First-principles data

HSE06@PBE run on Zr2GeSiO8 (space group I-4), +2.4% uniaxial strain along [110], other dimensions held finished: theoretical energy band gap = 5.8 eV
DFT-PBE run on Zr2SnPbO6 (space group #123) finished: theoretical energy band gap = 2.1 eV
DFT-PBEsol run on Nb2Zr2HfN5 (space group #160) finished: theoretical energy band gap = 0.0 eV
HSE06@PBE run on Al3PN2 (space group #36) finished: theoretical energy band gap = 3.4 eV
DFT (LDA) run on GaKCl2Br2 (space group #12), on the lattice of TlGaCl2Br2 finished: theoretical energy band gap = 1.4 eV
DFT-r2SCAN run on Sn6C5Ge (space group #25) finished: theoretical energy band gap = 0.0 eV
MS2 run on Al2YLuO6 (space group #155) finished: theoretical energy band gap = 5.6 eV
DFT (LDA) run on MoW2NbSe8 (space group #44) finished: theoretical energy band gap = 0.0 eV
LAK run on AlSc3N4 (space group #166), -0.5% uniaxial strain along [11-20] finished: theoretical energy band gap = 0.9 eV
DFT (LDA) run on cubic LaCoO3 (space group Pm-3m), at 3 GPa finished: theoretical energy band gap = 0.0 eV [experiment: LaCoO3 (perovskite, R-3c) at ambient pressure: band gap 0.5 eV (low-spin state, t2g to eg gap)]
HSE06@PBE run on CdBaAs2O7 (space group #2), +3% biaxial strain in the (001) plane, other dimensions held finished: theoretical energy band gap = 4.3 eV
PBE0@PBE run on PtHfS4 (space group #10), +1% biaxial strain in the (100) plane finished: theoretical energy band gap = 1.8 eV
BLYP run on HfTaN (space group #157) finished: theoretical energy band gap = 0.0 eV
DFT-HSE06 run on antifluorite K2Te, at 1 GPa finished: theoretical energy band gap = 3.0 eV
HSE06@PBE run on Hf3SSe5 (space group #146), +0.5% biaxial strain in the (0001) plane finished: theoretical energy band gap = 1.4 eV
WC run on Sn2SrAs2 (space group #166), +0.8% biaxial strain in the (0001) plane finished: theoretical energy band gap = 0.0 eV
HSE06@PBE run on GaAlO3 (space group R32) finished: theoretical energy band gap = 5.8 eV [experiment: GaAlO3 (alloy, R-3c): band gap 6.45 eV (film, XPS energy-loss onset)]
SCAN run on MoHfN2 (space group #164), +0.75% uniaxial strain along [1-100] finished: theoretical energy band gap = 0.0 eV
HSE06@PBE run on Ga2CaP2 (space group #194) finished: theoretical energy band gap = 0.8 eV
DFT-HSE06 run on InSc2N3 (space group #164) finished: theoretical energy band gap = 1.5 eV
DFT-PBEsol run on Zn2CdPtSc2 (space group #38), +2.4% shear strain between [100] and [010] finished: theoretical energy band gap = 0.0 eV
DFT-PBE run on Sn2O3 (space group #14) finished: theoretical energy band gap = 1.2 eV
GW (G₀W₀@PBE) run on SrHfO3 (space group R3m), at 5 GPa finished: theoretical energy band gap = 5.5 eV [experiment: SrHfO3 (cubic perovskite, Pm-3m) at ambient pressure: band gap 6.1 eV]
r2SCAN0 run on TiLa2O5 (space group #62), +2% biaxial strain in the (010) plane, other dimensions held finished: theoretical energy band gap = 6.2 eV
GW (G₀W₀@PBE) run on AlGa2InP4 (space group #38), -2% biaxial strain in the (100) plane finished: theoretical energy band gap = 1.8 eV
DFT-r2SCAN run on PbMgSSe (space group Pmm2) finished: theoretical energy band gap = 0.9 eV
DFT-PBE run on Mg2KRbF6 (space group #123), -2.4% biaxial strain in the (001) plane, other dimensions held finished: theoretical energy band gap = 7.1 eV
GW (G₀W₀@PBE) run on H2YGaO4 (space group Pm) finished: theoretical energy band gap = 5.0 eV
revPBE run on ScGaN2 (space group P-4m2) finished: theoretical energy band gap = 1.8 eV
DFT (LDA) run on SnSe, sheet, on the lattice of GeSe finished: theoretical energy band gap = 0.6 eV
GW (G₀W₀@PBE) run on Al2GaInO6 (space group #146) finished: theoretical energy band gap = 5.2 eV
LDA (VWN)+SOC run on PbCd2Se3 (space group P-3m1) finished: theoretical energy band gap = 0.0 eV